Calculated properties

## WMo2 (No. 65)
EAM (force field) results
average volume per atom: 15.8 Å³/atom

## ordered Na0.5Li0.5AlO2 (No. 12), (010) facet, film thickness 4.3 Å
HSE06@PBE results
VBM depth below vacuum: 6.26 eV

## ordered Mg2.5Zn0.5Ga0.5Al1.5O6 (No. 8)
r2SCAN+D3(BJ)-ATM results
remark: doubtful: it includes the strain energy of another functional's geometry
mixing enthalpy with respect to Cm Zn6GaAl3O12 and Cm Mg6GaAl3O12: -0.204 meV per atom

## Cu2Sb-type MnAlGe (P4/nmm), (001) surface, 5.8 Å film
PW91 results
remark: doubtful
D(E) averaged from about 0.2 eV below to about 0.2 eV above EF: 0.418 states/eV per atom
spin polarization around the Fermi energy: 25.06 %

## ordered Mg0.25Zn0.75Se (No. 215)
DFT-PBE results
average volume per atom: 24.4 Å³/atom

## antifluorite K2S, As_{S}, substitution level 1/8
PBE0 results
calculated HOMO-LUMO energy gap ΔEHL: 1.955 eV
net μ_spin per cell: 1 Bohr magnetons
largest atomic spin magnetic moment: 0.336 Bohr magnetons

## Zn3SSe2 (No. 186)
RPBE+U results
calculated band gap: 1.86 eV

## hcp Cd, (0001) facet, film thickness 5.6 Å
PBEsol+SOC results
remark: doubtful: the k-mesh, or the interpolation on it, may be too coarse
E_vac − EF: 4.19 eV
measured: Cd (hcp, P63/mmc): work function = 4.01 eV (photoelectric)

## ordered In0.5Al1.5O3 (No. 146), O_{i}^{0}, relative to the pure elements, supercell of 40 atoms
DFT-PBEsol results
remark: doubtful: it includes the strain energy of another functional's geometry
formation energy E_f: 2.18 eV

## Ag3Pb3AuBi (No. 25)
DFT-r2SCAN results
D(E) averaged from about 0.4 eV below to about 0.4 eV above EF: 0.353 states/eV per atom

## ordered CuIn0.5Al0.5O2 (No. 166), v_{Cu}^{0}, 32 atoms per supercell
DFT-PBE results
average outward movement of the atoms coordinating the defect site: 0.065 angstrom
maximum atomic displacement in the host lattice: 0.084 angstrom

## Cu2ZnSnS4 (No. 82), vanadium at the Sn position, substitution level 1/4
DFT-PBE results
net μ_spin per cell: 1 Bohr magnetons
largest atomic spin magnetic moment: 1.076 Bohr magnetons

## MgNi2Ga (Fm-3m)
DFT-PBEsol results
D(E) averaged from about 0.2 eV below to about 0.2 eV above EF: 0.593 states/eV per atom
average band velocity magnitude at EF: 5.452 10⁵ m/s

## TaNb2CN2 (P3m1), Pb substituting for Nb (next to 3 C and 3 N), 1 in 8
rev-vdW-DF2 results
remark: doubtful: it includes the strain energy of another functional's geometry
substitution energy E_sub: 6.99 eV

## ScZn3 (P63/mmc)
DFT-PBE results
lattice parameter a: 5.910 angstrom
c: 4.394 angstrom
calculated density: 6.025 g/cm^3
mean nearest-neighbor separation: 2.758 angstrom
min. internuclear distance: 2.734 angstrom

## L11 PtAg, (11-20) facet, film thickness 9.7 Å
SevenNet-0 (machine-learned potential) results
E_surf: 1.46 J/m²

## MgCuAl2 (Cmcm)
DFT-PBE results
remark: doubtful: it includes the strain energy of another functional's geometry
ΔEf: -0.18 eV atom⁻¹
measured: formation enthalpy = -63.22 kJ/mol, or -0.1638 eV/atom

## ordered Ta0.5Nb0.5SSe, 2D sheet
DFT-PBE results
D(E) averaged from about 0.4 eV below to about 0.4 eV above EF: 0.494 states/eV per atom

## ordered In0.6Ga0.4P (No. 119)
DFT-PBE results
lattice parameter a: 4.075 angstrom
c: 28.99 angstrom
calculated density: 4.407 g/cm^3
mean nearest-neighbor separation: 2.487 angstrom
min. internuclear distance: 2.421 angstrom

## NaSc3HgSbAs3 (R3m)
PET-OMat-S (machine-learned potential) results
ΔEf: -0.46 eV atom⁻¹

## ZnSiN2 (No. 166), (11-20) facet, film thickness 4.2 Å
DFT-PBE results
remark: doubtful: it includes the strain energy of another functional's geometry
E_surf: 2.24 J/m²

## Sc2VN3, (10-10)-cut slab, ~8 Å slab cut parallel to the {211} planes of the cubic parent structure
DFT-PBE results
D(E) averaged from about 0.2 eV below to about 0.2 eV above EF: 0.460 states/eV per atom

## GeSc2Se2Te2 (No. 44)
DFT-PBEsol results
ΔEf: -0.99 eV atom⁻¹

## LaZn2InAs (No. 129)
DFT-PBE results
average volume per atom: 22.4 Å³/atom